DFT results

formula; symmetry; system; experimental value; method; remark; result
GaAs doped to 10^16.5 cm⁻³ with beryllium and grown at 480 °C with the anion chemical potential a fraction 0.8 of the way from the anion-poor to the anion-rich limit; -; -; -; VASP (PBEsol); -; "log10 of the holes per cm³ 16.65; log10 of the solubility per cm³ 20.40; supersaturation -0.989 eV"
GaAs with 40% GaP, doped with 10^18.25 cm⁻³ Be, grown at 900 °C with anion share 0.4; -; -; -; our DFT code (r2SCAN); an upper limit; log10 of the compensating charge per cm³ 12
Ge–45% Si alloy with gallium doping of 10^17.8 cm⁻³, grown at 600 °C under a hydrogen partial pressure of 10^−1 bar and post-annealed at 300 °C; -; -; -; VASP (PBEsol with hybrid band edges); -; log10 of the holes per cm³ 17.71
cubic Ca2PdAu(110) surface; Fm-3m; -; -; r2SCAN; -; surface energy 0.72 J/m2
monoclinic Na5IO6; C2/m; -; -; r2SCAN+rVV10; -; net magnetic moment 0.00 μB/atom
Heusler ScCu2In; Fm-3m; -; volume = 16.09 Å³/atom (diffraction); r2SCAN; -; volume 16.1 Å³/atom
Zr4Pd12H; P3m1; no spin; -; r2SCAN; -; formation energy -0.77 eV/atom
cubic LiSrF3; Pm-3m; -; -; r2SCAN+rVV10; -; volume 10.9 Å³/atom
WCoP; Pnma; -; -; r2SCAN; -; volume 11.9 Å³/atom
orthorhombic K2PdTe2; Immm; -; -; r2SCAN+rVV10; -; formation energy -0.93 eV/atom
tetragonal SrNi2As2(001) surface; I4/mmm; spin polarisation off; -; r2SCAN; -; surface energy 0.86 J/m2
trigonal ScTe2; P-3m1; -; -; r2SCAN+D4; -; "density 5.44 g/cm³; states at Fermi level 0.611 per eV per atom"
4H-SiC, doped with 10^17.9 cm⁻³ Al, grown at 1400 °C with anion share 1 and 10^−3 bar of hydrogen, annealed at 1250 °C; -; -; -; HSE06 defect energies in mass action; "hydrogen from H2 or its compound with the anion, whichever gives it the lower chemical potential; an upper limit"; log10 of the compensating charge per cm³ 12
monoclinic HgCrO2F4; C2; -; -; r2SCAN+rVV10; -; formation energy -1.82 eV/atom
tetragonal WO2I2; I4/mmm; -; -; rev-vdW-DF2; -; volume 24.7 Å³/atom
CrSBr; Pmmn; -; -; r2SCAN+rVV10; -; "exfoliation energy 15.0 meV/Å²; exfoliation energy without the dispersion term 2.2 meV/Å²"
calcite-type AlBO3; R-3c; -; -; a hybrid's calculation of manganese's light (HSE06 ΔSCF on r2SCAN+U's structure, scaled to measurement); -; energy of Mn⁴⁺'s ²E line 1.79 eV
AlSb:Zn (7% AlAs, [Zn] = 10^19 cm⁻³, growth temperature 900 °C, anion share 0.7); -; -; -; VASP (PBEsol with hybrid band edges); in holes, at the solubility limit; log10 of the doping limit per cm³ 19.95
Si: silicon with 3 Si added, structure 8a248c; -; -; -; our DFT code (PBEsol); -; energy from the start -1.69 eV
LiBa2TcO6; Fm-3m; (111) surface, against: water; -; HSE06, with the vacuum from r2SCAN+rVV10; -; "ionisation energy by HSE06 5.44 eV; electron affinity by HSE06 3.15 eV"
orthorhombic BaPdPb(010) surface; Pnma; -; -; r2SCAN; -; work function 2.95 eV
HF with trifluoroacetic acid, 180 °C, 3000 Pa; -; -; -; our DFT code (PBE-D3); the pressure is the additive's, beside 1,000 Pa of HF; "helper's saddle energy on nitride -0.64 eV; helper's share of the nitride's rate 0.97; helper's saddle energy on oxide 0.03 eV; log10 of the selectivity for nitride 5.85"
hexagonal BaIr(10-10) surface; P63/mmc; -; -; PBE; -; surface energy 0.55 J/m2
orthorhombic PbZrO3; -; -; -; HSE06; -; calculated least direct gap 3.85 eV